cadmium diarsenide (CdAs2) (I4_122)
functional: PBEsol+D3
volume: 23.8 Å³ per atom

MgZnS2 (I-42d), uniaxial strain ∥ [110]: +1%
functional: DFT-HSE06
calculated smallest direct gap: 3.849 eV
energy relative to the unstrained cell: 0.463 meV/atom
uniaxial stress, positive in tension: 0.695 GPa

NbCo2Pt (Fm-3m)
functional: optB88-vdW
volume: 13.5 Å³ per atom

Ba3Hg2Cd2As4 (P-3m1)
functional: DFT-r2SCAN
formation energy: -0.79 eV per atom

Y2OH4 (R-3m)
functional: MACE-MPA-0 (machine-learned potential)
bulk modulus: 108 GPa

InAl2Sb3 (I-4m2)
functional: DFT-PBEsol
bulk modulus: 50 GPa

PtAlPb (F-43m)
functional: DFT-HSE06
lowest optical phonon at the zone centre (negative if imaginary): 134.4 cm⁻¹

BeZnS2 (I-42d)
functional: DFT-PBEsol
remark: without LO-TO splitting
highest zone-center phonon: 569 cm⁻¹

Ag2Al2S3Se (C2)
functional: DFT-r2SCAN
volume: 22.0 Å³ per atom

In5NP2As2 (R3m), pressurized to 4 GPa
functional: rVV10
calculated band gap: 0.00 eV

Ca2VO3 (Immm), +0.8% uniaxial strain along [010]
functional: r²SCAN+D3(BJ)
volume: 12.1 Å³ per atom

Sr3Sc2O6 (I4/mmm)
functional: SevenNet-l3i5 (machine-learned potential)
formation energy: -3.10 eV per atom

GdPd2In (Fm-3m), (001) biaxial strain, ε = +2%
functional: BEEF-vdW
remark: without LO-TO splitting
highest zone-center phonon: 134 cm⁻¹

Ag2InGaGeO6 (C2)
functional: DFT-PBEsol
volume: 13.6 Å³ per atom

In2Sn (C2/m)
functional: DFT-r2SCAN
volume: 26.7 Å³ per atom

MgCuAl4 (C2/m), on the lattice of MgAgAl4
functional: DFT-HSE06
density of states within about 0.2 eV of the Fermi level: 0.296 states/eV per atom

CaLaPdZn (F-43m)
functional: WC
density of states within about 0.2 eV of the Fermi level: 0.725 states/eV per atom
mean Fermi velocity: 4.553 10⁵ m/s

magnesium germanium nitride (MgGeN2) (I-42d), pressurized to 3 GPa
functional: PET-OMat-S (machine-learned potential)
volume: 11.8 Å³ per atom

ScAu2Ga (Fm-3m)
functional: DFT-HSE06
remark: doubtful: it includes the strain energy of another functional's geometry
formation energy: -0.65 eV per atom

Ni2AuZn (C2/m)
functional: DFT-PBEsol
volume: 12.6 Å³ per atom

V5Ni (Cmmm)
functional: DFT-HSE06
density of states within about 0.2 eV of the Fermi level: 0.672 states/eV per atom

CaIr2B2 (Fddd)
functional: DFT-r2SCAN
formation energy: -0.78 eV per atom

GeSi3 (P2/m)
functional: TPSS
volume: 21.0 Å³ per atom

BaCdOSe (P6_3mc), (0001) in-plane biaxial strain of +1.5%, no out-of-plane cell relaxation
functional: r²SCAN+D4
lowest optical phonon at the zone centre (negative if imaginary): 40.39 cm⁻¹
mean electronic relative permittivity: 4.947
long-wavelength refractive index (mean over directions): 2.224
birefringence (extraordinary less ordinary index): -0.229

Ga2Al4P5As (P3m1)
functional: DFT-PBEsol
static dielectric constant: 11.5

MgHfFe4 (F-43m)
functional: DFT-HSE06
calculated band gap: 0.00 eV

hexagonal barium bromide, uniaxial strain ∥ [1-100]: +1.5%
functional: DFT (LDA)
volume: 31.6 Å³ per atom
measured: unstrained BaBr2 (Pnma): volume = 33.90 Å³/atom (diffraction)

rhombohedral BFO
functional: DFT-PBEsol
volume: 12.1 Å³ per atom
measured: volume = 12.48 Å³/atom (diffraction)

lithium peroxide (LiO) (P4_2/mnm), uniaxial [100] strain of +1.6%, laterally clamped
functional: DD-RSH-CAM
calculated smallest direct gap: 9.357 eV
measured: unstrained LiO (P63/mmc): optical gap = 3.0 eV (powder, 295 K, UV/Vis diffuse reflectance)

NiPt4 (C2/m)
functional: optB86b-vdW
density of states within about 0.4 eV of the Fermi level: 1.463 states/eV per atom
spin polarisation near the Fermi level: -17.52 %
largest spin moment on one atom: 0.731 μB

Mo2RuIr5Al4 (I4/mmm)
functional: DFT-r2SCAN
density of states within about 0.4 eV of the Fermi level: 0.286 states/eV per atom
highest zone-centre vibration of the computed cell: 397.3 cm⁻¹

AgCu2Pt (I-4m2)
functional: DFT-PBEsol
elastic constant C33: 225.1 GPa
elastic constant C44: 62.65 GPa
Drude plasma energy (mean over directions): 6.567 eV
Drude plasma energy (in the basal plane): 6.551 eV
Drude plasma energy (along c): 6.599 eV
resistivity times mean free path, ρλ (mean over directions): 9.427 10⁻¹⁶ Ω m²